Calculated properties

Compound & Symmetry & Case & measured & Theory & Remark & Result \\
\hline
scrutinyite-type tin dioxide & - & under an applied pressure of 7.5 GPa & SnO2 (P42/mnm) at ambient pressure: density = 6.95 g/cm³ (298 K) & PBEsol & - & ρ 7.241 g cm⁻³; mean nearest-neighbour distance 2.016 Å; mean bond length between the Sn site and its 7 nearest neighbours 2.222 Å \\
In2GaAs3 & P3m1 & - & - & PBEsol & - & ρ 5.494 g cm⁻³; mean nearest-neighbour distance 2.543 Å; cell length a 4.207 Å; c-axis length 10.34 Å; mean bond length between the As site and its 4 nearest neighbours 2.580 Å \\
ScY2Al3N6 & P3m1 & - & - & PBEsol & - & ρ 4.012 g cm⁻³; mean nearest-neighbour distance 1.996 Å; cell length a 3.324 Å; c-axis length 16.77 Å; mean bond length between the Y site and its 4 nearest neighbours 2.184 Å \\
MgAgCdSn & F-43m & - & - & PBEsol & - & ρ 7.192 g cm⁻³; mean nearest-neighbour distance 3.009 Å; cell length a 6.949 Å; mean bond length between the Cd site and its 8 nearest neighbours 3.009 Å \\
tetragonal BiGaO2Te & I4mm & - & - & PBE & - & ρ 8.031 g cm⁻³; mean nearest-neighbour distance 2.383 Å; cell length a 3.780 Å; c-axis length 12.68 Å; mean bond length between the Ga site and its 4 nearest neighbours 2.081 Å \\
tetragonal zirconium germanate & P4/mmm & - & - & PBE & - & ρ 6.042 g cm⁻³; mean nearest-neighbour distance 2.148 Å; cell length a 3.536 Å; c-axis length 5.009 Å; mean bond length between the Ge site and its 8 nearest neighbours 2.138 Å \\
rhombohedral thallium bismuth sulfide & R-3m & - & a = 4.104, c = 21.93 Å (X-ray diffraction) & PBEsol & - & ρ 7.581 g cm⁻³; mean nearest-neighbour distance 2.904 Å; cell length a 4.085 Å; c-axis length 21.71 Å; mean bond length between the Bi site and its 6 nearest neighbours 2.830 Å \\
trigonal WSeTe & P-3m1 & P-3m1 configuration, 25% heteroatomic pairs & - & PBE+D3(BJ) & - & ρ 9.884 g cm⁻³; mean nearest-neighbour distance 2.601 Å; cell length a 3.382 Å; c-axis length 26.49 Å \\
trigonal VZrMo2Se8 & P-3m1 & - & - & rVV10 & - & ρ 6.038 g cm⁻³; mean nearest-neighbour distance 2.607 Å; cell length a 3.526 Å; c-axis length 24.66 Å; mean bond length between the Mo site and its 6 nearest neighbours 2.606 Å \\
orthorhombic Ga2Ag2TaSc & Pmc21 & - & - & r2SCAN & - & ρ 9.287 g cm⁻³; mean nearest-neighbour distance 2.611 Å; cell length a 4.024 Å; cell parameter along the b axis 7.919 Å; c-axis length 6.522 Å; average distance from the Ag site to the atoms in its nearest-neighbour shell 2.832 Å \\
monoclinic NbSi3C2Ge2 & Cm & - & - & PBE & - & ρ 4.882 g cm⁻³; mean nearest-neighbour distance 2.061 Å; cell length a 15.97 Å; cell parameter along the b axis 3.007 Å; c-axis length 5.173 Å; β (conventional cell) 108.4 degrees \\
tetragonal silica & I41/amd & - & SiO2 (crystalline silica): density = 2.66 g/cm³ & PBE & - & ρ 3.762 g cm⁻³; mean nearest-neighbour distance 1.771 Å; cell length a 3.529 Å; c-axis length 8.518 Å; minimum nearest-neighbour distance for Si 1.771 Å \\
orthorhombic Al4N3As & Pmm2 & - & - & PBE & - & ρ 3.619 g cm⁻³; mean nearest-neighbour distance 1.987 Å; cell length a 3.237 Å; cell parameter along the b axis 6.901 Å; c-axis length 4.619 Å; average distance from the Al site to the atoms in its nearest-neighbour shell 1.943 Å \\
trigonal Ta2TiC2Si & P-3m1 & - & - & PBEsol & - & ρ 10.25 g cm⁻³; mean nearest-neighbour distance 2.248 Å; cell length a 3.072 Å; c-axis length 9.157 Å; mean bond length between the Ti site and its 6 nearest neighbours 2.176 Å \\
tetragonal TlCsF2 & P4/mmm & - & - & PBEsol & - & ρ 6.552 g cm⁻³; mean nearest-neighbour distance 2.869 Å; cell length a 4.072 Å; c-axis length 5.737 Å; mean bond length between the Tl site and its 6 nearest neighbours 2.876 Å \\
rock salt magnesium oxide & - & - & density = 3.6 g/cm³ (periclase, specific gravity), a = 4.213 Å (face-centred cubic) & PBE & - & ρ 3.495 g cm⁻³; mean nearest-neighbour distance 2.123 Å; cell length a 4.247 Å; mean bond length between the Mg site and its 6 nearest neighbours 2.123 Å \\
cubic barium zirconate & Pm-3m & under uniaxial strain of -2.4% in the [001] direction & unstrained BaZrO3 (cubic, Pm-3m): density = 6.26 g/cm³ (theoretical density) & PBEsol & - & ρ 6.328 g cm⁻³; mean nearest-neighbour distance 2.248 Å; minimum first-shell coordination distance d_min of Zr 2.045 Å; longest Zr–neighbour distance in the first coordination sphere 2.106 Å; average transverse strain 0.517 % \\
Hf2TiTaO8 & P2/m & - & - & PBE & - & ρ 8.153 g cm⁻³; mean nearest-neighbour distance 2.030 Å; cell length a 4.809 Å; cell parameter along the b axis 3.139 Å; c-axis length 9.631 Å; β (conventional cell) 90.61 degrees \\
Ni6BPb2 & P-62m & - & - & PBE & - & ρ 10.49 g cm⁻³; mean nearest-neighbour distance 2.281 Å; cell length a 6.666 Å; c-axis length 3.197 Å; mean bond length between the Pb site and its 9 nearest neighbours 2.739 Å \\
lonsdaleite (carbon) & - & - & a = 2.49, c = 4.144 Å (diffraction); C (phase not stated): density = 3.52 g/cm³ (denser of two forms listed) & PBE & - & ρ 3.488 g cm⁻³; mean nearest-neighbour distance 1.543 Å; cell length a 2.513 Å; c-axis length 4.182 Å; mean bond length between the C site and its 4 nearest neighbours 1.549 Å \\
tetragonal SnHfSi2O8 & I-4m2 & - & - & PBEsol & - & ρ 6.213 g cm⁻³; mean nearest-neighbour distance 1.713 Å; cell length a 6.541 Å; c-axis length 6.014 Å; mean bond length between the Sn site and its 8 nearest neighbours 2.190 Å \\
PbSn4Te5 & I4/mmm & - & - & PBEsol & - & ρ 6.935 g cm⁻³; mean nearest-neighbour distance 3.140 Å; cell length a 4.473 Å; c-axis length 31.59 Å; mean bond length between the Te site and its 6 nearest neighbours 3.162 Å \\
FeAu2Ni & P4/mmm & - & - & PBE & not the ground state & ρ 14.19 g cm⁻³; mean nearest-neighbour distance 2.722 Å; cell length a 4.037 Å; c-axis length 3.653 Å; mean bond length between the Au site and its 12 nearest neighbours 2.766 Å \\
monoclinic GaIn2AsSb2 & C2/m & C2 configuration, 50% heteroatomic pairs & - & PBEsol & - & ρ 7.004 g cm⁻³; mean nearest-neighbour distance 2.791 Å; cell length a 7.022 Å; cell parameter along the b axis 12.19 Å; c-axis length 7.218 Å; β (conventional cell) 108.5 degrees \\